{"formula": "orthorhombic GeSi₃O₈", "sg": "Pmmm, no. 47", "case": "ε_[001] = -1%, uniaxial", "xc": "PBE", "electron band mass [m₀]": 0.42}
{"formula": "rhombohedral CaB₂PtO₆", "sg": "R-3, no. 148", "case": "+1% equibiaxial strain in (10-10)", "xc": "PW91", "remark": "doubtful", "harmonic average of the effective mass of holes over crystal directions [m₀]": 2.334}
{"formula": "trigonal CdZn₃S₂Se₂", "sg": "P3m1, no. 156", "xc": "PBE", "electron band mass [m₀]": 0.11}
{"formula": "trigonal Al₂AsSb", "sg": "P3m1, no. 156", "case": "-2% equibiaxial strain in (0001)", "xc": "PBEsol", "lowest optical phonon frequency at Γ (imaginary shown as negative) [cm^-1]": 50.83}
{"formula": "tetragonal MnFePt₂", "sg": "I-4m2, no. 119", "xc": "PBE", "density of states within about 0.2 eV of the Fermi energy [states/eV per atom]": 0.689, "average Fermi velocity [10⁵ m/s]": 3.261, "spin polarization ratio near the Fermi energy [%]": 54.26, "largest local magnetic moment (spin contribution) [μ_B]": 3.524}
{"formula": "rhombohedral CuAgBr₂", "sg": "R3m, no. 160", "case": "ε_[0001] = -3%, uniaxial", "xc": "GFN1-xTB (tight binding)", "volume [Å3/atom]": 28}
{"formula": "rhombohedral SnAl₂GeO₆", "sg": "R3, no. 146", "case": "-1.2% equibiaxial strain in (0001)", "xc": "WC", "remark": "doubtful: it includes the strain energy of another functional's geometry", "strain energy [meV/atom]": 5.348}
{"formula": "cubic In₄AsN₃", "sg": "P-43m, no. 215", "case": "ε_[111] = +1.5%, uniaxial", "xc": "GFN1-xTB (tight binding)", "lowest optical phonon frequency at Γ (imaginary shown as negative) [cm^-1]": 47.61}
{"formula": "Ca2Zr2Se3Te3", "sg": "Amm2", "xc": "rev-vdW-DF2", "theoretical band-gap energy [eV]": 0.0}
{"formula": "zinc-blende CdS", "sg": "F-43m", "xc": "MACE-MPA-0+D3(BJ) (machine-learned potential)", "remark": "without LO-TO splitting", "maximum zone-center phonon frequency (no LO-TO splitting) [cm^-1]": 224, "expt.": "CdS (F-43m): highest zone-centre phonon = 246 cm⁻¹ (film, 4.1 nm, 100 K, in situ resonant Raman)"}
{"formula": "hexagonal BaSrMn₂O₆", "sg": "P-6m2, no. 187", "case": "ε_[1-100] = +2.4%, uniaxial", "xc": "LDA+U", "remark": "not the ground state", "total magnetic moment per atom [μB/atom]": 0.6}
{"formula": "tetragonal BaHfFe₂Si₂", "sg": "P4mm, no. 99", "case": "+1.6% equibiaxial strain in (100)", "xc": "SevenNet-0 (machine-learned potential)", "volume [Å3/atom]": 21}